Simulation summary

Task: estimate the PBE+D3(BJ) result for MgCdF4 [P4/mmm] (remark: doubtful: it includes the strain energy of another functional's geometry).
Answer: alloy formation enthalpy from the Fm$\bar{3}$m parent compounds CdF$_{2}$ and MgF$_{2}$ 33.52 meV/atom

Q: What does DFT (LDA) give for the neutral point defect $\mathrm{V_{Mg}}$ in MgScB$_{4}$ [Pmmm, #47] (periodic cell with 24 atoms)?
A: The D(E) averaged from about 0.4 eV below to about 0.4 eV above E$_{F}$ is 0.208 states/eV per atom.

Q: What does RPBE give for Si8GeCSn6 [Cm] (remark: doubtful: it includes the strain energy of another functional's geometry)?
A: The formation energy is 0.31 eV/atom.

Task: estimate the DFT (PBE) result for Sn$_{8}$Sb$_{4}$BrCl$_{3}$ [R$\bar{3}$m, #166].
Answer: volume per atom 31.1 Å³/atom

Q: What does EAM (force field) give for Ni$_{3}$Fe [Pmmn, #59]?
A: The volume per atom is 10.5 Å³/atom.
When Ni3Fe (Pm-3m) is measured, the volume is 11.14 Å³/atom (diffraction).

Q: What does MACE-MPA-0 (machine-learned potential) give for a neutral B interstitial in L12 Mg3In [Pm-3m] (32-atom cell, In-rich)?
A: The energy of formation is 1.23 eV.

Q: What does PET-OMAD-S (machine-learned potential) give for Sn3SiC4 [P-43m]?
A: The formation energy is 0.57 eV/atom.

Task: estimate the DFT (PBE) result for CsPbI$_{2}$Br perovskite [P4/mmm, #123].
Answer: volume per atom 49.5 Å³/atom
As measured, CsPbI2Br (P21/m) has a volume of 48.16 Å³/atom (295 K, diffraction).